| formula | space group | case | theory | result | lab value |
|---|---|---|---|---|---|
| NbAs | I4_1md | at 2.5 gigapascals | GGA-PBEsol | elastic constant C44 94.46 GPa; isotropic Poisson ratio (VRH) 0.278; polycrystalline longitudinal elastic wave velocity v_l 6.227 km/s; aggregate shear-wave velocity V_S 3.451 km/s; Debye temperature (elastic) 445.8 K | NbAs (Weyl semimetal phase, I41md) at ambient pressure: Debye temperature 450 K (single crystal, calorimetric, thermal relaxation calorimetry) |
| AlB2-type ZrB2 | - | (10-10) biaxial strain, ε = -0.5% | GGA-PBEsol | lattice constant c 3.488 Å; mass density 6.251 g cm⁻³; average distance from each atom to its closest neighbor 2.049 Å; minimum distance from B to its nearest neighbors 1.815 Å; longest B bond length in the first coordination shell 1.826 Å; perpendicular strain ε_⊥ along the (10-10) normal 0.166 % | unstrained ZrB2 (C32, P6/mmm): a = 3.169, c = 3.532 Å; unstrained ZrB2 (P6/mmm): density 6.17 g/cm³ (298 K) |
| GaAlN2 | P3m1 | - | GGA-PBEsol | aggregate shear-wave velocity V_S 4.868 km/s; Debye temperature (elastic) 725.5 K | - |
| Ti3BPb | Pm-3m | - | PET-OMAD-S (machine-learned potential) | B_0 123 GPa | - |